Computed values

- PdAu4Ag3 intermetallic (I4/mmm), ε_biax = -1.2% in the (001) plane: r2SCAN+D3(BJ)+SOC cell volume per atom 16 A^3/atom
- indium scandium aluminum nitride InScAl2N4 (P3m1), at the lattice parameters of InGaAl2N4: AK13 ⟨ε_∞⟩ 5.088, long-wavelength refractive index n_∞ averaged over polarisation directions 2.256
- CSe2 (Pnma): HSE06+D3 density 2.813 g/cm3, mean distance to the closest neighbouring atom 1.688 Å, unit-cell edge length a 9.273 Å, lattice constant b 7.147 Å, unit-cell edge length c 6.055 Å, d_avg (Se site to first-shell neighbours) 1.688 Å
- cubic antiperovskite Ba3SnO, +3% uniaxial strain parallel to [001]: PBEsol (remark: without LO-TO splitting) highest Γ-point phonon frequency 176 cm^-1
- NaPdAu3C6N6 (P312), at p = 8 GPa: OFR2 (remark: doubtful: the average over energy may be far from the value at the Fermi level itself, and can even change the other way) electronic density of states near the Fermi level (within about 0.4 eV) 0.336 states/eV per atom
- CsIrF6 (R-3m), +1.5% uniaxial strain along [0001], other dimensions held: r2SCAN magnetic moment per atom 0.2 Bohr magnetons per atom
- calcium gold phosphide CaAuP (P63/mmc): TM cell volume per atom 20 A^3/atom; vs experiment: volume 20.47 Å³/atom (diffraction)
- In4Al2Sb3As3 (P-4m2): PET-MAD-S 1.6 (machine-learned potential) C44 34.58 GPa, Poisson's ratio ν_H in the Hill approximation 0.288, Vickers hardness H_V from an empirical formula 3.886 GPa, longitudinal sound speed in the polycrystalline material 4.096 km s⁻¹, v_t (polycrystal) 2.236 km s⁻¹, Debye temperature from elastic constants 239.8 K
- Y4PdGa3 intermetallic (Imm2): HSE06 calculated bandgap energy 0.0 eV
- Ca3Ga intermetallic (P4/mmm): HSE06 calculated bandgap energy 0.0 eV
- Ga3PAsSb (P3m1), ordered P3m1 structure with 17% unlike-atom pairs: PBEsol energy relative to the P3m1 ordering with 33% unlike pairs -1.672 meV atom⁻¹
- Sc2SbSe (R-3m), at the lattice parameters of Sc2SbTe: r2SCAN C13 25.66 GPa, C33 87.74 GPa, C44 37.26 GPa, Poisson's ratio ν_H in the Hill approximation 0.201, longitudinal sound speed in the polycrystalline material 4.386 km s⁻¹, v_t (polycrystal) 2.683 km s⁻¹
- titanium ruthenium molybdenum nitride TiRu2MoN4 (P-3m1): SevenNet-0 (machine-learned potential) lowest optical-branch frequency at the BZ center (negative for an imaginary mode) 41.80 cm^-1
- Ga2SbAs (P-6m2): BEEF-vdW cell volume per atom 23 A^3/atom
- VNb2Si2C5 (P3m1): MS2 calculated bandgap energy 0.0 eV
- BaTiSe3 (P63/mmc), -2% uniaxial strain along [0001]: rMS-RPBEl strain energy E_s 3.047 meV atom⁻¹, uniaxial normal stress (compression negative) -1.592 GPa